Calculated properties

At the r²SCAN level, MoLa₂O₆ [P2₁/c, No. 14] shows a m_e* (DOS) of 2.4 m_0, an electron effective density of states (Nc) at room temperature of 9.1e+19 per cm³, an energy difference between the first and second conduction bands of 0.16 eV, a hole mass of 4.4 m_0, an effective hole mass for density of states calculations of 7.0 m_0 and a valence-band effective DOS at room temperature of 4.6e+20 per cm³.

According to r²SCAN, AgCuSe [Cmcm] has a Pugh's ductility index (B/G) of 2.96, a longitudinal acoustic velocity of 3.04 km/s, a shear wave velocity of 1.47 km/s, an average sound velocity of 1.65 km/s, a Debye characteristic temperature of 181 K and an amorphous limit of the lattice thermal conductivity of 0.45 W/mK.

According to r²SCAN, RhBaAsO₆ [P312, No. 149] has a Pugh's ductility index (B/G) of 2.47, a longitudinal acoustic velocity of 5.58 km/s, a shear wave velocity of 2.86 km/s, an average sound velocity of 3.20 km/s, a Debye characteristic temperature of 393 K and an amorphous limit of the lattice thermal conductivity of 1.1 W/mK.

According to r²SCAN, FeCoGa [P-3m1] has a volume dependence of the magnetic moment, ∂ln m/∂ln V of 0.82 and a hydrostatic bulk modulus of 161 GPa.

According to r2SCAN+rVV10, C₁₂H₈O₃S [P-1, No. 2] has an elastic constant C11 of 15.4 GPa, an elastic constant C12 of 7.2 GPa, an elastic constant C13 of 11.3 GPa, an elastic constant C22 of 32.6 GPa, an elastic constant C23 of 7.5 GPa and an elastic constant C33 of 22.4 GPa.

At the r²SCAN level, AuLa₄Ge [Pnma, No. 62] shows an E_form of -0.66 eV per atom.

At the r²SCAN level, HgRbFr₂F₆ [Fm-3m, No. 225] shows an E_form of -2.31 eV per atom.

According to r²SCAN, ordered Hf₀.₅Ti₀.₅Si₂ [Amm2, No. 38] has an electron occupation of the 5d subshell per hafnium atom of 3.5, an occupied Hf 5d band center relative to the Fermi level of -3.37 eV, an electron occupation of the 3d subshell per titanium atom of 3.2, an occupied Ti 3d band center relative to the Fermi level of -2.60 eV, an electron occupation of the 3p subshell per silicon atom of 2.8 and an occupied Si 3p band center relative to the Fermi level of -4.49 eV.

According to r²SCAN, iron diboride (FeB₂) [Pnma, No. 62] has a mean atomic volume of 7.1 Å³ per atom. Experimentally, FeB2 (P6/mmm) has a volume of 8.12 Å³/atom (diffraction).

According to HSE06, CuFeSb [P4/nmm, No. 129] has a theoretical E_g of 0.00 eV.

According to r²SCAN, SrZrF6 [R-3m] has an electron occupation of the 4d subshell per zirconium atom of 1.5, a normalized first moment of the occupied Zr 4d projected density of states about the VBM of -2.75 eV, an electron occupation of the 2p subshell per fluorine atom of 5.6 and a normalized first moment of the occupied F 2p projected density of states about the VBM of -1.64 eV.

According to r²SCAN, ordered Hf₁.₅Ti₀.₅InC [P3m1, No. 156] has an imaginary dielectric function ε_2 (interband only) at 0.5 eV of 20, an imaginary dielectric function ε_2 (interband only) at 0.75 eV of 23, an imaginary dielectric function ε_2 (interband only) at 1 eV of 27, an imaginary dielectric function ε_2 (interband only) at 1.25 eV of 18, an imaginary dielectric function ε_2 (interband only) at 1.5 eV of 19 and an imaginary dielectric function ε_2 (interband only) at 2 eV of 17.

At the r²SCAN level, La2PdPtAl2 [Pmc21] shows a La 5d partial density of states at the Fermi level per eV per La atom of 0.54, a La 4f partial density of states at the Fermi level per eV per La atom of 0.063, a Pd 4d partial density of states at the Fermi level per eV per Pd atom of 0.085, a Pt 5d partial density of states at the Fermi level per eV per Pt atom of 0.12 and an Al 3p partial density of states at the Fermi level per eV per Al atom of 0.29.

At the r2SCAN+U level, PuAg₃Cl₆ [R-3, No. 148] shows a saturation magnetization of 0.22 T.

At the r²SCAN level, GaInMg₅ [C2/c, No. 15] shows an electron occupation of the 4p subshell per gallium atom of 3.5 and an occupied Ga 4p band center relative to the Fermi level of -2.51 eV.

According to r²SCAN, AlNi₄Y₄ [C2/m, No. 12] has an E_form of -0.44 eV per atom.